We ran PET-OMAD-S (machine-learned potential) on rock-salt ZrN (Fm-3m) (remark: without LO-TO splitting) and found that its maximum zone-center phonon frequency (no LO-TO splitting) is 502 cm^-1. When HfSiO4 (I4_1/amd) (shear strain of +1.12% between the [100] and [001] directions) is calculated with GGA-PBE, the ΔE vs. the undeformed cell is 0.453 meV atom⁻¹ and the shear stress is 1.177 GPa. We ran GGA-PBE on KInClBr (P4mm) and found that its computed energy gap is 2.51 eV. We ran r²SCAN on Nb5N6 (P6_3/mcm) ((0001) plane strained biaxially by -3%) and found that its lattice parameter along the a axis is 5.053 Å, its c lattice constant is 10.59 Å, its density is 7.778 g cm⁻³, its mean nearest-neighbour (NN) spacing is 2.127 Å, its distance from nitrogen to the closest atom in its first coordination shell is 2.117 Å and its longest N–neighbour distance in the first coordination sphere is 2.171 Å. Measurements on unstrained Nb5N6 (P63/mcm) find a = 5.193, c = 10.38 Å (diffraction). When TaMoN2 (P-6m2) (at 2 GPa) is calculated with CHGNet 0.3.0 (machine-learned potential), the mean atomic volume is 10.5 Å^3/atom. When InAl3P2As2 (Pm) (+0.8% biaxial strain in the (001) plane) is calculated with GGA-PBE, the longest Al–neighbour distance in the first coordination sphere is 2.495 Å and the (001) out-of-plane strain is -0.410 %. We ran GGA-PBEsol on Cd4SeTe3 (P-4m2) (on the lattice of Hg4SeTe3) and found that its electron band mass is 0.05 m_0. When NaAg4As2 (R-3m) is calculated with GGA-PBEsol, the DOS within ~0.2 eV of EF is 0.304 states/eV per atom. When Sr2NdIn (Fm-3m) is calculated with GGA-PBE, the formation energy is -0.04 eV atom⁻¹. We ran PET-OMat-S (machine-learned potential) on SrCaMg4 (P63mc) (-4.5% biaxial strain in the (0001) plane) and found that its ΔE vs. the undeformed cell is 25.67 meV atom⁻¹ and its mean biaxial stress (tension positive) is -3.414 GPa. We ran PET-OMat-S (machine-learned potential) on Ti3Pd3GeSi2 (P-62m) (remark: without LO-TO splitting) and found that its maximum zone-center phonon frequency (no LO-TO splitting) is 369 cm^-1. We ran GGA-PBEsol on Hf2ZrO6 (Immm) and found that its formation energy is -3.49 eV atom⁻¹.